SevenNet-l3i5 (machine-learned potential) run on scandium indium sulfide ScIn3S6 (space group R3, rhombohedral) finished: V/N = 23 A^3/atom
MACE-MPA-0+D3(BJ) (machine-learned potential) run on NbBaSbO6 (space group Cm, monoclinic) finished: shear sound speed (polycrystalline) = 2.751 km/s, Debye temperature ΘD from the average sound velocity = 360.6 K
HISS run on In4NAs3 (space group P3m1, trigonal), at 4.5 GPa finished: average DOS within approximately ±0.2 eV of the Fermi level = 0.030 states/eV per atom
PBEsol run on Cs2PbCl2At2 (space group I4/mmm) finished: E_form = -1.4 eV per atom
rev-vdW-DF2 run on palladium silicide Pd2Si3 (space group P63/mmc, hexagonal), -1.2% uniaxial strain along [0001] finished: V/N = 16 A^3/atom
PBEsol run on lanthanum gallium selenide LaGaSe2 (space group Pmn21, orthorhombic) (remark: without LO-TO splitting) finished: maximum zone-center phonon frequency (no LO-TO splitting) = 226 cm-1
PBEsol run on barium magnesium molybdenum oxide Ba2MgMoO6 (space group Fm-3m, cubic) (remark: without LO-TO splitting) finished: maximum zone-center phonon frequency (no LO-TO splitting) = 776 cm-1 [experiment: highest zone-centre phonon 779 cm⁻¹ (powder, Raman)]
PBEsol run on scandium vanadium boride ScVB4 (space group P6/mmm, hexagonal) finished: V/N = 9 A^3/atom
HSE06 run on Ca2SrNa3AsSb2 (space group Amm2, orthorhombic) finished: calculated energy band gap = 1.8 eV
r²SCAN+D3(BJ) run on Sc2Rb2F4Br3Cl (space group I4mm, tetragonal) finished: V/N = 24 A^3/atom
optB88-vdW run on barium hafnium sulfide Ba3Hf2S7 (space group I4/mmm, tetragonal) finished: effective mass of electrons = 0.26 mₑ
r²SCAN run on cadmium mercury zinc selenide CdHgZn2Se4 (space group P3m1, trigonal), +4.5% shear strain between [11-20] and [1-100] finished: strain-induced change in total energy = 2.977 meV atom⁻¹, τ_shear = 0.818 GPa